DFT results

Compound, Space group, System, Theory, V/N [Å³/atom], lab value
SrTi2SnO6, P4/mmm, at 4.5 GPa, PBEsol, 11.6, -
hexagonal WMoS4, P-6m2, +2.4% uniaxial strain along [11-20], PBE+D3(BJ), 17.6, -
tetragonal NiRu, P4/mmm, -, r2SCAN, 12.1, -
SiGe3, P-6m2, +1% uniaxial strain along [1-100], Tersoff (force field), 22.1, -
In2GaAl3P6, P3m1, -, PET-OMat-S (machine-learned potential), 22.6, -
4H-zinc sulfide, -, -0.75% biaxial strain in the (0001) plane, PBEsol, 19.0, "unstrained ZnS (4-layer polytype, P63mc): volume = 19.81 Å³/atom (diffraction)"
trigonal ZrSSe, P3m1, -, rev-vdW-DF2, 24.0, -
hexagonal TaWN2, P-6m2, -, PBEsol, 10.4, -
tetragonal SrPbHfTiO6, I-4, -, SevenNet-l3i5 (machine-learned potential), 13.2, -
CuAu-type InGaAs2, -, -, PBEsol+SOC, 25.3, -
cubic Cd4S3Se, P-43m, -2% uniaxial strain along [110], Stillinger-Weber (force field), 25.2, -
SnGeSi4As8, Pm, -, PBE, 25.8, -
monoclinic niobium diarsenide, C2/m, -, MACE-MPA-0 (machine-learned potential), 18.1, "volume = 18.01 Å³/atom (295 K, diffraction)"
monoclinic SnGeO4, P2/c, -3.6% biaxial strain in the (100) plane, rigid-ion Morse (force field), 10.1, -
3R-WS2, R3m, -1.5% biaxial strain in the (0001) plane, PBE+D3(BJ), 17.0, unstrained WS2 (R3m): volume = 17.74 Å³/atom (diffraction)
tetragonal GaPSe4, I-4, -3.6% biaxial strain in the (001) plane, PET-OMat-S (machine-learned potential), 27.2, -